{"compound": "tetragonal calcium titanium oxide perovskite", "system": "(001) biaxial strain, ε = -1.5%", "method": "PET-OMat-S (machine-learned potential)", "volume [Å³/atom]": 11.3, "observed": "unstrained CaTiO3 (I4/mcm): volume = 11.76 Å³/atom (298 K, diffraction)"}
{"compound": "trigonal Pt₂TiS₃Se₃", "space_group": "P3m1", "method": "HSE06+D3", "volume [Å³/atom]": 20.7}